First-principles data

At the PBEsol level, hexagonal silicon (Si) (P6_3/mmc) (remark: doubtful) shows an average Fermi velocity of 14.46 10⁵ m/s.
According to PW91, Li4H3O3I (P21/m) has a theoretical energy band gap of 4.42 eV.
At the PW91 level, B2 MgAu shows a density of electronic states g(E) within roughly 0.2 eV on either side of the Fermi level of 0.289 states/eV per atom, an average Fermi velocity of 13.37 10⁵ m/s, a VRH shear modulus G of 29.64 GPa, a Hill-averaged Young's modulus of 79.42 GPa, a single-crystal elastic constant C11 of 101.5 GPa and a single-crystal elastic constant C12 of 73.33 GPa.
According to PBE0+D3(BJ)-ATM, monoclinic Sc5YN6 (C2/m) has a theoretical minimum vertical band gap of 2.291 eV.
At the PBE+D3(BJ) level, Hf3NbS8 (P2/m) (+3% uniaxial strain along [010]) (remark: doubtful) shows a density of electronic states g(E) within roughly 0.4 eV on either side of the Fermi level of 0.259 states/eV per atom.
In experiments on unstrained CuAlO2 (delafossite, R-3m), the highest zone-centre phonon is 767 cm⁻¹ (powder, Raman spectroscopy). At the PBEsol level, 2H delafossite copper aluminum oxide (+2.4% biaxial strain in the (0001) plane) (remark: without LO-TO splitting) shows a top zone-centre optical mode of 806 1/cm.
At the r2SCAN level, HfWO5 (Pmm2) shows an a of 3.847 Å, a unit-cell parameter b of 13.21 Å, a unit-cell edge length c of 3.885 Å, a ρ of 7.442 g/cc, an average nearest-neighbor distance ⟨d_NN⟩ of 1.884 Å and a shortest O nearest-neighbour distance of 1.766 Å.
At the PBEsol level, tetragonal Pb3Zr2SnO9 (P4mm) shows a V/N of 14.2 A^3/atom.